Simulation summary

In2ZnNi [P-3m1, no. 164] / PET-OMat-S (machine-learned potential) / elastic constant C44 16.63 GPa / Poisson's ratio (Hill average) 0.362 / longitudinal speed of sound in a polycrystal 3.452 km/s / transverse speed of sound in a polycrystal 1.607 km/s / elastic Debye temperature 198.3 K
Nb3CN2 [C2/m, no. 12] / PBE / elastic Debye temperature 656.1 K
NbSn2 [Fddd] / PBE / volume 22.8 Å³/atom; vs experiment: volume 22.19 Å³/atom (diffraction)
ZrNbCN [P4/mmm], -1.5% uniaxial strain along [001] / r2SCAN / density of states within about 0.2 eV of the Fermi level 0.355 states/eV per atom / mean Fermi velocity 8.067 10⁵ m/s / energy relative to the unstrained cell 5.711 meV/atom / uniaxial stress, positive in tension -10.37 GPa
SiCO4 [P2], -1.2% biaxial strain in the (010) plane / HSE06@PBE / calculated band gap 8.75 eV
CoAgCu4 [R-3m] / MACE-MPA-0 (machine-learned potential) (remark: doubtful: it relaxed to a cell whose proportions differ from the given one's by over 8%) / energy of formation 0.56 eV/atom
chalcopyrite silver thiogallate [I-42d, no. 122], -1% biaxial strain in the (001) plane / PET-OMAD-S (machine-learned potential) / volume 20.8 Å³/atom; vs experiment: unstrained AgGaS2 (I-42d): volume 21.15 Å³/atom (diffraction)
Ga2YN3 [P3m1, no. 156] / r2SCAN (remark: doubtful) / hole mass (harmonic mean over directions) 1.078 m_e
WNb2CN2 [C2] / WC / calculated band gap 0.00 eV
TiZrBa2O6 [Pmm2, no. 25] / PBEsol / volume 13.8 Å³/atom
fcc nickel / PBEsol / elastic constant C12 182.1 GPa / elastic constant C44 153.8 GPa / largest spin moment on one atom 0.659 μB; vs experiment: C12 153 GPa (298 K), C44 124.2 GPa (single crystal, 298 K), ordered moment 0.6 μB (for Ni, reduced to saturation at 0 K)
Janus SnSSe [P3m1, no. 156], -0.5% biaxial strain in the (0001) plane / PBE0 / calculated smallest direct gap 2.728 eV
SnC (tin carbide) [R3m, no. 160] / rev-vdW-DF2 / density 6.241 g/cm³ / mean distance to the nearest neighbour 2.169 Å / lattice constant a 3.568 Å / lattice constant c 18.92 Å / mean distance from the Sn site to its 3 nearest neighbours 2.169 Å
In2PbO4 [Ama2, no. 40], +1.5% shear strain between [001] and [010] / r2SCAN / mean distance to the nearest neighbour 2.080 Å / shortest distance from In to its first shell of neighbours 2.041 Å / longest distance from In to its first shell of neighbours 2.090 Å
BiSb3Te6, two-dimensional structure / PW91 / hole mass (harmonic mean over directions) 0.634 m_e
Ce2BaSnO6 [R3] / r2SCANh / calculated smallest direct gap 2.490 eV
ZnMgAsF [P3m1, no. 156] / SevenNet-0 (machine-learned potential) / energy of formation -1.10 eV/atom
In4N3P [P3m1, no. 156] / r2SCAN / density of states within about 0.2 eV of the Fermi level 0.078 states/eV per atom
ordered TlCl0.5Br0.5 [P4/mmm, no. 123] / revPBE (remark: doubtful: it includes the strain energy of another functional's geometry) / energy of formation -0.89 eV/atom
α-quartz silica [P3_221, no. 154], -0.75% biaxial strain in the (11-20) plane / PBEsol / volume 12.6 Å³/atom; vs experiment: unstrained SiO2 (P3121): volume 12.58 Å³/atom (diffraction)
MgSi2 [R-3m], +1.6% uniaxial strain along [0001], other dimensions held / PBEsol / mean distance to the nearest neighbour 2.541 Å / shortest distance from Si to its first shell of neighbours 2.377 Å / longest distance from Si to its first shell of neighbours 2.377 Å
Zr3O [P6322] / LDA / volume 17.1 Å³/atom; vs experiment: Zr3O (R-3c): volume 17.83 Å³/atom (diffraction)
hcp gold / PBEsol / volume 17.0 Å³/atom; vs experiment: volume 17.77 Å³/atom (diffraction)
Ga2Cr15Sm2C3 [R-3m, no. 166] / PBE / volume 12.8 Å³/atom